[PBEsol] Co₂CuNb [I4/mmm]: θ_D from the mean sound velocity = 415.7 K
[rMS-RPBEl] Au₅CaSi₂ [Immm], ε_[010] = -0.5%, uniaxial: calculated band gap E_g = 0.00 eV
[PBEsol] CaO₃Sn [P4/mbm], fixed CaZrO₃ cell: electron effective mass m* = 0.27 m_0
[EAM (force field)] AlCo₂Mo [Fm3̄m]: bulk modulus K = 137 GPa
[TASK] MgCd3Se2Te2 [Cmm2] (remark: doubtful): extinction coefficient κ (λ = 589 nm) = 0.001
[r²SCAN+D3(BJ)] I [I4/mmm]: V/N = 38.5 A^3/atom [measured: I (Cmce): volume 41.15 Å³/atom (100 K, diffraction)]
[r2SCAN] GaS₈Sn₄ [F4̄3m]: DOS near E_F (about ±0.4 eV) = 0.467 states/eV per atom, isotropic shear modulus μ (Hill approximation) = 14.09 GPa, E_VRH = 38.51 GPa, elastic tensor component C11 = 60.36 GPa, elastic tensor component C12 = 41.89 GPa, elastic tensor component C44 = 18.70 GPa
[vdW-DF-cx] K3RhClF5 [Cm]: E_form = -2.40 eV/atom
[HSE06] LuSi₂Zr [Amm2], fixed YLuSi₂ cell: mean magnitude of the group velocity on the Fermi surface = 4.557 10⁵ m/s
[HSE06] Ca₂LaNaSe₄ [Cmmm]: calculated band gap E_g = 2.88 eV
[HSE06+D3] FeGaI₆ [Cm], at a pressure of 2 GPa: calculated band gap E_g = 1.63 eV
[PET-OMat-S (machine-learned potential)] Au₃Mg₂RhZn₁₀ [Cm]: E_form = -0.23 eV/atom
[PBEsol] Lu₂STe [R3̄m]: E_form = -1.57 eV/atom
[optB88-vdW] Al₄CoLa₂Ru₃ [P4̄m2], fixed La₂Ru₃CoGa₄ cell: DOS near E_F (about ±0.2 eV) = 0.494 states/eV per atom
[HSE06+D3] Xe [Im3̄m], shear strain of +2.4% between the [001] and [110] directions: average distance from each atom to its closest neighbor = 4.508 Å
[OFR2] Ga₃Pd₂RhY₃ [P6̄2m] (remark: doubtful: it includes the strain energy of another functional's geometry): E_form = -0.89 eV/atom